Computed values

Compound  Symmetry  Case  Functional  Mean atomic volume [Å³/atom]  experiment
HfRh2Al  Fm-3m  -  LAK  15.8  -
GaInO7Zn4  P63/mmc  (11-20) in-plane biaxial strain of -2.4%  DFT (r2SCAN)  11.5  -
Ta3TiW4  P4/mmm  -  DFT (r2SCAN)  16.6  -
In2MgS2SeTe  P1  -  DFT (r2SCAN)  29.1  -
B2 InRh  -  (110) in-plane biaxial strain of +0.8%  DFT (PBEsol)  16.3  unstrained InRh (Pm-3m): volume = 16.32 Å³/atom (diffraction)
Y2Tl2SSe3  P3m1  -  DFT (PBEsol)  27.1  -
YNi2Zn3  P6/mmm  -  r2SCAN+rVV10  14.9  -
magnesia (MgO)  I4/m  -  DFT (r2SCAN)  14.0  MgO (Fm-3m): volume = 9.35 Å³/atom (300 K, diffraction)
Cu2Ga2LaY  P-3m1  -  r2SCAN+D3(BJ)+SOC  20.3  -
Al2IrY  Cmcm  -  DFT (r2SCAN)  19.0  -
As2Ba3N8O6P4  P-1  -2.4% uniaxial strain parallel to [001]  DFT (r2SCAN)  13.6  -
C4Co4LuY3  I-42m  -  DFT (PBEsol)  14.4  -